According to DFT (r2SCAN), Fr2AsOF5 (I4mm) has a volume of 22 Å³/atom.
According to r2SCAN+rVV10, CaBr2·H2O (Pnma) has a volume of 17 Å³/atom.
At the r2SCAN+rVV10 level, ScHCl2 (P63/mmc) shows a volume of 17 Å³/atom.
According to DFT (r2SCAN), Nb3TaZr (Cmcm) has a volume of 19 Å³/atom.
According to DFT (r2SCAN), YbSiN2 (P2_1/c) has a volume of 13 Å³/atom.
At the DFT (r2SCAN) level, Na2Li2IrO4 (C2/m) shows a volume of 11 Å³/atom.
At the DFT (r2SCAN) level, AlAuCu14 (Amm2) shows a volume of 12 Å³/atom.
According to r2SCAN+U+rVV10, InCrSbF6 (P1) has a volume of 16 Å³/atom.
At the DFT (r2SCAN) level, ZnPtScY (F-43m) shows a volume of 20 Å³/atom.
According to r2SCAN+U, Ca3Mg2Fe(CO3)6 (P-1) has a volume of 11 Å³/atom.
At the DFT (r2SCAN) level, Al2Ir2Ca (P4/nmm) shows a volume of 18 Å³/atom.
According to r2SCAN+U, Co2ZnSbO6 (P1) has a volume of 11 Å³/atom.
At the DFT (r2SCAN) level, Zn2Pt3Ti2 (R-3m) shows a volume of 16 Å³/atom.
At the DFT (r2SCAN) level, Ga8Pt3Ba3 (Immm) shows a volume of 23 Å³/atom.
At the DFT (r2SCAN) level, In4PtIrLa2 (Amm2) shows a volume of 24 Å³/atom.
At the DFT (r2SCAN) level, YSc4 (I4/mmm) shows a volume of 27 Å³/atom.
According to r2SCAN+rVV10, Bi2Sn6Pd (P-62m) has a volume of 27 Å³/atom.
At the r2SCAN+rVV10 level, SnNiTe4 (P2/m) shows a volume of 27 Å³/atom.
According to DFT (r2SCAN), CuLa2Ge (P2_1/m) has a volume of 26 Å³/atom.
According to r2SCAN+U, UK3I2Br6 (C2/m) has a volume of 42 Å³/atom.
At the DFT (r2SCAN) level, Hf2ScGe2 (P4/mbm) shows a volume of 19 Å³/atom.
According to DFT (r2SCAN), GaPd4 (Fdd2) has a volume of 15 Å³/atom.
According to r2SCAN+rVV10, MnCuSrTe3 (P2_1/m) has a volume of 27 Å³/atom.
According to DFT (r2SCAN), strontium germanate (SrGeO3) (R-3) has a volume of 13 Å³/atom. Experiment gives SrGeO3 (C2/c) a volume of 15.91 Å³/atom (293 K, diffraction).